Computed values

Formula, Symmetry, Theory, Average volume per atom [Å^3/atom], experiment
Ga1 Mg2, "P-62m, no. 189", r²SCAN, 19.7, Ga1 Mg2 (P-62c): volume 20.15 Å³/atom (diffraction)